Simulation summary

formula, space group, system, lab value, functional, remark, result
GaVO2, "R-3m, #166", -, -, DFT (r2SCAN), -, G 75 GPa; tensile modulus 186 GPa
SrSnNbN3, "Pnma, #62", -, -, DFT (r2SCAN), -, theoretical density 5.08 g cm⁻³; formation energy with respect to competing phases 160 meV per atom; cohesive energy of the solid 5.04 eV/atom
Fe3Ni, "P63/mmc, #194", -, -, DFT-PBEsol, -, computed E_g 0.00 eV
YNiSi, "P-6m2, #187", -, -, DFT (r2SCAN), -, net magnetic moment μ 0.00 μB per atom
Ni2ZrO5, "P1, #1", -, -, r2SCAN+U, -, theoretical density 5.66 g cm⁻³; formation energy with respect to competing phases 172 meV per atom
Ti2SeS2, "I4/mmm, #139", -, -, r2SCAN+rVV10, -, theoretical density 4.26 g cm⁻³; formation energy with respect to competing phases 201 meV per atom; cohesive energy of the solid 5.11 eV/atom; total DOS at the Fermi energy 0.59 per eV per atom
Mg2Al4Se7S, "R3m, #160", -, -, DFT (r2SCAN), the crystal is unstable, reaction energy for release of solid selenium 1.64 eV per Se atom
Ge3WN4, "P3m1, #156", -, -, DFT (r2SCAN), -, computed E_g 0.00 eV
Pt3C, "P21/m, #11", -, -, DFT (r2SCAN), -, atomic volume 13.9 A^3/atom
AgAuCF6, "P-1, #2", -, -, r2SCAN+rVV10, -, theoretical density 5.83 g cm⁻³; formation energy with respect to competing phases 185 meV per atom; cohesive energy of the solid 3.63 eV/atom
CuMn3CrO8, "R3m, #160", -, -, r2SCAN+U, -, net magnetic moment μ 0.92 μB per atom
RhZrSbSe5, "P2/m, #10", -, -, r2SCAN+rVV10, -, atomic volume 24.9 A^3/atom
AlCr2TiN4, "P3m1, #156", -, -, DFT (r2SCAN), -, atomic volume 9.5 A^3/atom
Mg3Fe12Ni8B6(100) slab, "Fm-3m, #225", -, -, DFT (r2SCAN), -, γ_surf 2.35 J/m²
FeBeB2, "Amm2, #38", -, -, DFT-PBEsol, -, atomic volume 7.2 A^3/atom
lithium gallium telluride (LiGaTe2), "Pna21, #33", -, "LiGaTe2 (I-42d): band gap 2.41 eV; LiGaTe2 (chalcopyrite, I-42d): band gap 2.31 eV", hybrid DFT (HSE06), -, computed direct band gap 2.58 eV; computed energy gap including spin-orbit interaction 2.10 eV; theoretical density 4.56 g cm⁻³; formation energy with respect to competing phases -33 meV per atom
Fe2SiO5, "I41/amd, #141", -, -, r2SCAN+U, -, computed E_g 1.66 eV
Lu2Zr2O7(011) slab, "Amm2, #38", -, -, DFT (r2SCAN), -, γ_surf 0.95 J/m²
CoFe3V2O10, P1, -, -, r2SCAN+U, -, bulk modulus B_0 167 GPa
Cs2KMnH6, "I4/mmm, #139", -, -, DFT (r2SCAN), -, G 13 GPa; tensile modulus 32 GPa
BiZn2RhO5, "P21/m, #11", -, -, r2SCAN+rVV10, -, formation energy -1.26 eV/atom
Ir3V2O10, "P42/mnm, #136", "double counting: following, bands: pbesol, kelvin: 600", -, "PBEsol+DMFT at 600 K, paramagnetic", -, "band gap of the paramagnetic state from DMFT 0.0 eV; DMFT mass enhancement 2.16; γ per formula unit (DMFT) 61.2 mJ/(mol K²); max. long-lived local moment m_z (DMFT, PM phase) 1.41 Bohr magnetons; highest DMFT-calculated instantaneous local moment along the quantization axis 1.99 Bohr magnetons"
ZrO(NO3)2, Pnma, -, -, r2SCAN+rVV10, -, theoretical density 3.03 g cm⁻³; formation energy with respect to competing phases 25 meV per atom; cohesive energy of the solid 4.85 eV/atom
Zn3Mo2N4, "R3m, #160", -, -, DFT (r2SCAN), -, formation energy -0.31 eV/atom
Co2CuGe3, "P4/mmm, #123", -, -, DFT (r2SCAN), -, atomic volume 13.1 A^3/atom
Hf2Sb, I4/mmm, -, -, DFT (r2SCAN), -, atomic volume 21.8 A^3/atom
Cu6InP3, "Pmm2, #25", -, -, r2SCAN+rVV10, -, theoretical density 6.41 g cm⁻³; formation energy with respect to competing phases 66 meV per atom; total DOS at the Fermi energy 0.35 per eV per atom
Ta2O2N, "P1, #1", spin polarization neglected, -, DFT (r2SCAN), -, formation energy -2.23 eV/atom
tungsten dioxide (WO2), "P21/m, #11", -, WO2 (P21/c): volume 11.09 Å³/atom (diffraction), r2SCAN+rVV10, -, atomic volume 11.8 A^3/atom
SbO(BF4), P21, -, -, hybrid DFT (HSE06), -, computed E_g 5.71 eV
bismuth tungstate (Bi2WO6), "Pca21, #29", -, -, G0W0 from r2SCAN (with r2SCAN's spin-orbit coupling added), -, computed lowest direct energy gap at the G0W0 level including spin–orbit interaction 3.76 eV; computed difference between the direct and fundamental band gaps (G0W0+SOC) 0.01 eV
NbWFe4, "P63mc, #186", -, -, DFT-PBEsol, -, theoretical density 11.45 g cm⁻³; formation energy with respect to competing phases 12 meV per atom; total DOS at the Fermi energy 1.12 per eV per atom